{"compound": "EuRbS2", "space_group": "R-3m", "method": "r2SCAN+rVV10", "remark": "the magnetic order is undecided", "largest site-resolved magnetic moment [μB]": 6.31, "net magnetization [T]": 0.61, "spin polarization ratio at the Fermi energy (absolute value) [%]": 100, "energy of the lowest non-ferromagnetic order relative to the ferromagnetic state [meV per magnetic atom]": 0.0}
{"compound": "U3RaRb4O12", "space_group": "Fmm2", "system": "treated as non-magnetic", "method": "r2SCAN+rVV10", "calculated smallest valence-to-conduction band separation at the same k-point [eV]": 2.16}
{"compound": "jimboite (Mn3B2O6)", "method": "r2SCAN", "mass per unit volume [g/cc]": 4.12, "E_compound − E_competing phases [meV atom⁻¹]": -1, "atomization energy per atom [eV per atom]": 5.81, "lab value": "density 3.98 g/cm³ (jimboite, measured specific gravity)"}
{"compound": "IrBa", "space_group": "Pnma", "method": "r2SCAN", "net spin moment [Bohr magnetons per atom]": 0.00}
{"compound": "CdCeF6", "space_group": "P21/m", "system": "treated as non-magnetic", "method": "r2SCAN", "B_0 [GPa]": 69}
{"compound": "GeN2H2", "space_group": "I-42d", "method": "r2SCAN", "average volume per atom [Å3/atom]": 10.6}
{"compound": "SnS", "space_group": "P213", "method": "r2SCAN", "modulus of rigidity (G) [GPa]": 9, "Young modulus [GPa]": 23, "lab value": "SnS (Pnma): shear modulus 23.11 GPa (polycrystal, 97% dense, ultrasonic speeds), Young's modulus 39.6 GPa (ultrasonic pulse echo)"}
{"compound": "MnAg2Cl6", "space_group": "P-31m", "method": "r2SCAN+U", "net spin moment [Bohr magnetons per atom]": 0.33}